Simulation summary

compound; space group; method; volume [Å³/atom]; measured
hexagonal sodium antimonide; -; optB86b-vdW; 29; volume 29.48 Å³/atom (diffraction)
YPtSb; F-43m; hybrid DFT (HSE06); 24; volume 23.05 Å³/atom (diffraction)
HoRh; Pm-3m; AM05; 19; volume 19.26 Å³/atom (diffraction)
ytterbium phosphide; #225; AM05; 21; volume 21.39 Å³/atom (diffraction)
iridium(III) sulfide; #60; vdW-DF-cx; 16; -
zirconium silicon sulfide; #129; OFR2; 17; volume 16.95 Å³/atom (diffraction)
Ba₂HgS₅; #62; r2SCAN+D4; 28; volume 27.67 Å³/atom (293 K, diffraction)
BaCoF₄; #36; DFT (PBE); 16; volume 15.11 Å³/atom (296 K, diffraction)